Simulation summary

With PET-OMAD-S (machine-learned potential), we obtain for defect chalcopyrite In2HgTe4 (remark: without LO-TO splitting) an ω_max(Γ) of 173 cm⁻¹.
Calculations on 2H delafossite copper indium oxide with GGA-PBEsol (remark: without LO-TO splitting) yield an ω_max(Γ) of 710 cm⁻¹. Experimentally, CuInO2 (3-layer polytype, R-3m) has a highest zone-centre phonon of 678 cm⁻¹ (powder, Raman).